At the DFT (PBE) level, a (10-10) slab of CsCdBr3 [P63/mmc] (20.5 Å film) shows a calculated smallest direct gap of 2.979 eV. As measured, bulk CsCdBr3 (P63/mmc) has an optical gap of 4.1 eV (experimental value quoted from earlier work).